At the v2-sregTM level, NpAsS (P4/nmm) shows a density of states N(E) averaged over approximately EF ± 0.4 eV of 0.891 states/eV per atom, a spin polarization near the Fermi level of 69.23 % and a highest spin magnetic moment among all atomic sites of 3.482 μ_B.
At the r²SCAN level, La2Ta2O5Se2 (I4/mmm) (remark: doubtful: the average over energy may be far from the value at the Fermi level itself, and can even change the other way) shows a density of states N(E) averaged over approximately EF ± 0.4 eV of 0.345 states/eV per atom.
According to PBEsol+D3(BJ), monoclinic Ag4Au4Ga2Sb (C2/m) (remark: doubtful: the k-mesh, or the interpolation on it, may be too coarse) has a density of states N(E) averaged over approximately EF ± 0.4 eV of 0.290 states/eV per atom.
At the TASK level, DyIr2Si2 (I4/mmm) shows a density of states N(E) averaged over approximately EF ± 0.4 eV of 0.561 states/eV per atom, a spin polarization near the Fermi level of -53.58 % and a highest spin magnetic moment among all atomic sites of 4.692 μ_B. In experiments on it, the ordered moment is 10 μB (for Dy, neutron diffraction and Mössbauer study).
At the r²SCAN level, monoclinic Y6Ta12ON23 (Cm) shows a density of states N(E) averaged over approximately EF ± 0.4 eV of 0.170 states/eV per atom.
According to N12, monoclinic NiTe5 (P2/m) has a density of states N(E) averaged over approximately EF ± 0.4 eV of 0.495 states/eV per atom.
According to r²SCAN, tetragonal Lu2Ni2In (P4/mbm) has a density of states N(E) averaged over approximately EF ± 0.4 eV of 0.646 states/eV per atom.
According to HSE, a neutral Al interstitial in InAlPSb (P3m1) (36-atom cell) has a density of states N(E) averaged over approximately EF ± 0.4 eV of 0.190 states/eV per atom.
At the BEEF-vdW level, tetragonal ordered Zr0.5Ti1.5Mn (P4/mmm) shows a density of states N(E) averaged over approximately EF ± 0.4 eV of 1.272 states/eV per atom.
At the r²SCAN level, the neutral selenium vacancy (site 1 of 2) in rhombohedral Cr4SnSe8 (R-3m) (supercell of 26 atoms) shows a density of states N(E) averaged over approximately EF ± 0.4 eV of 0.286 states/eV per atom, a spin polarization near the Fermi level of 69.87 %, a M_tot per cell of 22.3 μ_B and a highest spin magnetic moment among all atomic sites of 3.124 μ_B.
At the HSE level, a gold dopant on a cobalt site in tetragonal TaCoCuAl (P4mm) (site fraction 1/8) shows a density of states N(E) averaged over approximately EF ± 0.4 eV of 0.424 states/eV per atom.
At the r2SCAN+rVV10 level, a neutral Ba-on-La antisite in BaLa2Mn2O7 (I4/mmm) (24-atom cell) shows a density of states N(E) averaged over approximately EF ± 0.4 eV of 0.089 states/eV per atom, a spin polarization near the Fermi level of 99.97 %, a M_tot per cell of 15 μ_B and a highest spin magnetic moment among all atomic sites of 3.449 μ_B.
At the r²SCAN level, a neutral Zr vacancy (site 2 of 3) in Zr3S4Te2 (P3m1) (36-atom cell) (remark: doubtful: the cell, or its vacuum, may be too small for this result) shows a density of states N(E) averaged over approximately EF ± 0.4 eV of 0.196 states/eV per atom.
At the vdW-DF-cx level, neutral germanium on the aluminum site in tetragonal Ca2Zn4AlGe3 (P-4m2) (supercell of 40 atoms) shows a density of states N(E) averaged over approximately EF ± 0.4 eV of 0.184 states/eV per atom.
According to mBEEF, tetragonal TaCu3Zn2 (P4/mmm) has a density of states N(E) averaged over approximately EF ± 0.4 eV of 0.400 states/eV per atom.
At the v2-sregTM level, mitrofanovite Pt3Te4 shows a density of states N(E) averaged over approximately EF ± 0.4 eV of 0.347 states/eV per atom.